Simulation summary

PBEsol run on vanadium digermanide (VGe₂) (I4/mmm) (remark: without LO-TO splitting) finished: highest optical phonon frequency at Γ = 247 cm^-1
PBEsol run on AsPbSr (Cmcm) (remark: without LO-TO splitting) finished: highest optical phonon frequency at Γ = 161 cm^-1
r²SCAN+D3(BJ) run on AsPRu₄Si₂Sr₂ (Amm2), -2% uniaxial deformation along [010] finished: electronic DOS in a window of about ±0.2 eV centered on the Fermi energy = 0.447 states/eV per atom, E_strain = 5.890 meV/atom, uniaxial tensile stress (negative in compression) = -5.300 GPa
PET-OMAD-S (machine-learned potential) run on As₂Li₄Sr (R3̄m) finished: elastic stiffness constant C44 = 23.74 GPa, Hill-averaged Poisson ratio = 0.173, longitudinal sound speed in the polycrystalline material = 4.873 km/s, shear sound speed (polycrystalline) = 3.065 km/s, Θ_D (elastic) = 378.1 K
MACE-MPA-0 (machine-learned potential) run on CuNi₂W (P4/mmm) finished: heat of formation = 0.01 eV atom⁻¹
HSE06 run on CsKS (P4₂/mmc) finished: calculated band gap = 2.63 eV
LDA run on F₆FeNb (Fm3̄m), (001) biaxial strain, ε = -0.5% finished: electronic DOS in a window of about ±0.2 eV centered on the Fermi energy = 0.534 states/eV per atom, spin polarization around the Fermi energy = -99.99 %, max. atomic spin moment m_s = 3.528 μB, E_strain = 0.586 meV/atom, avg. in-plane stress (+ = tension) = -1.294 GPa
r2SCAN run on CaN₆Sr₂Zr₃ (C2/m) finished: mean atomic volume = 14.2 Å³ per atom
r2SCAN run on BiF₆Tl (R3̄), (101̄0) biaxial strain, ε = +1.2% finished: lowest optical phonon frequency at Γ (imaginary shown as negative) = 54.39 cm^-1, average high-frequency dielectric constant = 2.897, n_avg (long-wavelength limit, mean over directions) = 1.702
HSE06 run on Ba2Zn2SiPb (Amm2) finished: electronic DOS in a window of about ±0.4 eV centered on the Fermi energy = 0.273 states/eV per atom
HSE06 run on CGe₃Si₂ (I4̄m2), (001) biaxial strain, ε = +0.5% (remark: doubtful) finished: calculated band gap = 0.22 eV
PET-OMat-S (machine-learned potential) run on AgGa₂Ge (P4/mmm) (remark: doubtful: it relaxed to a cell whose proportions differ from the given one's by over 8%) finished: elastic stiffness constant C11 = 61.71 GPa, elastic stiffness constant C12 = 51.43 GPa, elastic stiffness constant C13 = 50.51 GPa, elastic stiffness constant C33 = 106.8 GPa, elastic stiffness constant C44 = -1.72 GPa
AK13 run on Mg₃S₃Se₂Zn₂ (R3m) finished: average high-frequency dielectric constant = 4.054, n_avg (long-wavelength limit, mean over directions) = 2.014, birefringence n_∥ − n_⊥ relative to the optic axis = -0.069
r2SCAN run on AsPO4 (Cmcm) finished: directionally averaged hole effective mass (harmonic mean) = 0.738 m_e
MACE-MPA-0 (machine-learned potential) run on Fe₄HfSi₃ (P4/mmm), (001) biaxial strain, ε = -2% finished: lowest optical phonon frequency at Γ (imaginary shown as negative) = 151.2 cm^-1
MACE-MPA-0 (machine-learned potential) run on Ag₅Au (Pmmm) finished: heat of formation = -0.02 eV atom⁻¹
GW (G0W0 from HSE06) run on ClLiO₂ (Cmcm), under 3 GPa finished: calculated direct band gap = 7.495 eV
HSEsol run on Ag₂LaY₃ (P4/mmm) finished: electronic DOS in a window of about ±0.2 eV centered on the Fermi energy = 0.933 states/eV per atom
PET-OMat-S (machine-learned potential) run on ZnO (P3m1) (remark: without LO-TO splitting) finished: highest optical phonon frequency at Γ = 520 cm^-1; vs experiment: ZnO (P63mc): highest zone-centre phonon = 552 cm⁻¹ (the silent B1 mode, at 10 K, by inelastic neutron scattering, on a single crystal)
optB86b-vdW run on AlGeRu₂ (P4/mmm) finished: heat of formation = -0.47 eV atom⁻¹
PBEsol run on CdCu₂O₄Zn (P4̄2m) finished: magnetic moment per atom = 0.24 μ_B/atom
HSE06 run on CaCu₂Se₂ (C2/m) finished: calculated band gap = 1.83 eV
BEEF-vdW run on Ni3PtAl8 (Pm-3m) finished: mean atomic volume = 16.0 Å³ per atom
PET-OMat-S (machine-learned potential) run on MgPt₃ (Cmmm) finished: incompressibility = 178 GPa